First-principles data

When CrSi (P213) is measured, the volume is 12.33 Å³/atom (diffraction).
Q: What does PBEsol give for chromium monosilicide (No. 198)?
A: The atomic volume is 12 Å^3/atom.

Q: What does PBEsol give for In$_3$Ga$_3$SbAs$_5$ (No. 8)?
A: The atomic volume is 26 Å^3/atom.

Task: estimate the PBE+D3(BJ) result for AgLiS (No. 216).
Answer: atomic volume 17 Å^3/atom

Task: estimate the rVV10 result for Bi$_3$SbTe$_6$ (No. 8).
Answer: atomic volume 36 Å^3/atom